When rhombohedral VZrC2 in R-3m, rhombohedral is calculated with SevenNet-l3i5 (machine-learned potential), the cell volume per atom is 11 Å^3/atom. When cubic Ni3Sb in Pm-3m, cubic is calculated with PBE, the E_form is -0.1 eV atom⁻¹. When Ni3Sb (δ, Pmmn) is measured, the formation enthalpy is -75.3 kJ/mol. We ran PBE on trigonal Co5Ag6Ni in P3m1, trigonal and found that its electronic density of states near the Fermi level (within about 0.4 eV) is 0.907 states/eV per atom, its spin polarisation in the vicinity of the Fermi level is -58.55 % and its largest local spin magnetic moment μ_spin is 1.856 μB. When BaPd2Bi2 in P4/mmm is calculated with PBEsol, the E_form is -0.5 eV atom⁻¹. We ran PBE on monoclinic Ga2Al2SnO8 in C2/m, monoclinic (+3% [001] uniaxial strain) and found that its cell volume per atom is 11 Å^3/atom. We ran LDA on 10H-ZnS and found that its hole effective mass (harmonic mean over directions) is 0.359 m_e. Experiment gives ZnS (phase not stated) a hole mass of 0.58 m_e (300 K, zincblende and wurtzite not distinguished). When monoclinic SiCO4 in P2, monoclinic (ε_biax = +1.5% in the (001) plane) is calculated with HSE06@PBE, the theoretical minimum direct band gap is 8.496 eV. We ran PBE on monoclinic Al3As2Sb in Cm, monoclinic (keeping the Ga3As2Sb lattice) and found that its theoretical minimum direct band gap is 0.616 eV. We ran r²SCAN on Heusler LiAg2In (-1% [111] uniaxial strain) and found that its cell volume per atom is 18 Å^3/atom. In the lab, unstrained LiAg2In (Fm-3m) shows a volume of 17.72 Å³/atom (diffraction). We ran PBEsol on Ag3In4Sn in Pm and found that its ⟨dNN⟩ (Sn site, 5-fold coordination) is 2.988 Å. When tetragonal BaCu2As2 in I4/mmm, tetragonal is calculated with PBEsol, the electronic density of states near the Fermi level (within about 0.2 eV) is 0.470 states/eV per atom. When Cd4SSe2Te in Pm is calculated with PBEsol, the cell volume per atom is 29 Å^3/atom.